First-principles data

With r2SCAN+U, we obtain for the vanadium bromide VBr2 (No. 58) a total magnetic moment per atom of 1.0 μ_B/atom.
Calculations on the sodium dysprosium selenide NaDySe2 (No. 166) with r2SCAN+rVV10 (remark: 4f moments left out) yield a total magnetic moment per atom of 0.0 μ_B/atom.
Calculations on hexagonal ZrP (No. 194) with r2SCAN yield a total magnetic moment per atom of 0.0 μ_B/atom.
With r2SCAN+rVV10, we obtain for TaS4I (No. 10) a ρ_calc of 4.43 g/cm³, a cohesion energy of 4.27 eV atom⁻¹ and a N(EF) of 0.108 per eV per atom.
Calculations on K2Fe2O(BO3)2 (No. 150) with r2SCAN yield a volume per atom of 15 Å3/atom. Experimentally, it has a volume of 14.46 Å³/atom (93 K, diffraction).
With r2SCAN+U, we obtain for Ba2CoRhO6 (Fm-3m) a ρ_calc of 6.80 g/cm³, a formation energy with respect to competing phases of 24 meV per atom and a N(EF) of 0.04 per eV per atom.
Calculations on Gd3CuO6 (Cmc21) with r2SCAN yield a theoretical electronic band gap of 0.5 eV.
Calculations on the potassium sodium palladium fluoride KNaPdF4 (No. 47) with r2SCAN+rVV10 yield a total magnetic moment per atom of 0.0 μ_B/atom.